First-principles data

With DFT-PBEsol, we obtain for rhombohedral CdAlF$_6$ (space group R$\bar{3}$, No. 148) a N(E) within ~0.2 eV of E$_F$ of 1.281 states/eV per atom.

With DFT-HSE06, we obtain for cubic CoPSe (space group P2$_1$3, No. 198) a mass density of 6.517 g cm⁻³, an avg. NN distance r$_{NN}$ of 2.274 Å, an a of 5.563 Å and a mean distance between the cobalt site and the 6 closest atoms of 2.319 Å. When CoPSe (pyrite-type derivative, Pa-3) is measured, the density is 6.29 g/cm³ (298 K, high-pressure modification, X-ray density).

With PBEsol+D3, we obtain for tetragonal CdZnSi$_2$As$_4$ (space group I$\bar{4}$, No. 82) an average volume per atom of 22.4 Å3/atom.

Calculations on orthorhombic SrBr$_2$ (space group Pnma, No. 62) with DFT-PBEsol yield an average volume per atom of 33.8 Å3/atom. Measurements on it find a volume of 37.65 Å³/atom (diffraction).

With DFT-HSE06, we obtain for CsRbSe (space group F-43m) an incompressibility of 14 GPa.

With N12, we obtain for monoclinic Cd$_4$MgZnSe$_5$Te (space group Cm, No. 8) (-2% biaxial strain in the (001) plane) a total energy per atom referenced to zero strain of 5.271 meV atom⁻¹ and an avg. in-plane stress (+ = tension) of -1.379 GPa.

With DFT-r2SCAN, we obtain for monoclinic Ta₂WCN₂ (space group Cm, #8) a mass density of 15.16 g cm⁻³, an avg. NN distance r$_{NN}$ of 2.197 Å, an a of 7.672 Å, a cell parameter along the b axis of 2.931 Å, a cell length c of 5.839 Å and a β angle of the conventional unit cell of 102.2 deg.

Calculations on tetragonal Ga$_2$AlN$_3$ (space group I$\bar{4}$m2, No. 119) (+1.6% uniaxial strain along [110]) with DFT-r2SCAN yield a mean lateral strain ε$_{lat}$ of -0.540 %.

Calculations on cubic AuSn$_2$ (space group Fm$\bar{3}$m, No. 225) with HISS (remark: doubtful) yield a mean Fermi speed of 11.25 10⁵ m/s.

With DFT-HSE06, we obtain for tetragonal TaNbNi$_2$ (space group P4/mmm, No. 123) a N(E) within ~0.2 eV of E$_F$ of 0.688 states/eV per atom.

With DFT-HSE06, we obtain for tetragonal Bi$_3$O$_4$I (space group P4/mmm, No. 123) a calculated E$_g$ (direct) of 2.623 eV.

With vdW-DF-cx, we obtain for trigonal ZrSb$_2$O$_6$F$_2$ (space group P$\bar{3}$m1, No. 164) a frequency of the lowest Γ-point optical mode (negative values denote imaginary frequencies) of -43.66 cm⁻¹.